rigid-ion Morse (force field) predicts that Ni2ZrTiO6 (space group R3) has a volume of 11 Å³/atom.

PBEsol+D3(BJ) predicts that fcc magnesium has a volume of 21 Å³/atom. Experiment gives Mg (P63/mmc) a volume of 23.24 Å³/atom (diffraction).

DFT-LDA gives PtPd2NiSi4 (space group Pm) a volume of 14 Å³/atom.

PET-MAD-S 1.6 (machine-learned potential) gives ordered Sn0.25Si0.25Ge0.5 (space group R3m) ((0001) biaxial strain, ε = -1%) a volume of 25 Å³/atom.